Computed values

With TPSS, we obtain for MnPtPdNi (No. 47) (+5.4% shear strain between [001] and [100]) a theoretical band gap of 0.00 eV.

With r²SCAN+rVV10, we obtain for RhBi2 (P21/c) a theoretical band gap of 0.00 eV. In the lab, RhBi2 (phase not stated) shows a band gap of 0 eV (a metal, no gap).

With BLYP, we obtain for BaLaSn2O6 (No. 155) (at 12 GPa) a theoretical band gap of 0.00 eV.

Calculations on rutile MgF2 (No. 136) (-2.4% biaxial strain in the (001) plane) with GW (G0W0@LDA) yield a theoretical band gap of 11.95 eV. Experimentally, unstrained MgF2 (P42/mnm) has an optical gap of 11.8 eV (single crystal).

Calculations on 39R-SiC (No. 160) (+3% biaxial strain in the (11-20) plane, other dimensions held) with GFN1-xTB (tight binding) yield a theoretical band gap of 2.09 eV. Measurements on unstrained SiC (α (mainly 6H), P63mc) find a band gap of 2.86 eV (298 K).

Calculations on ScPb2TaO6 (No. 25) (+1% biaxial strain in the (001) plane, other dimensions held) with HSE06 yield a theoretical band gap of 3.49 eV.

Calculations on Al2Rh (No. 123) (on the lattice of Al2Cu) with r2SCAN yield a theoretical band gap of 0.00 eV.

Calculations on Mn3SnC (No. 166) with LDA yield a theoretical band gap of 0.00 eV. When Mn3SnC (Pm-3m) is measured, the band gap is 0 eV (a metal, no gap).

With GW (G0W0@PBE), we obtain for cubic SrF2 (Fm-3m) (+1% biaxial strain in the (110) plane, other dimensions held) a theoretical band gap of 10.09 eV.

With PBEsol, we obtain for LuSiGeNbO8 (No. 119) a theoretical band gap of 2.99 eV.

With GW (G0W0@PBE), we obtain for CdZn3S3Se (R3m) a theoretical band gap of 2.42 eV.

With PBEsol, we obtain for ZrTi3V2N6 (No. 25) (+1.6% biaxial strain in the (001) plane, other dimensions held) a theoretical band gap of 0.00 eV.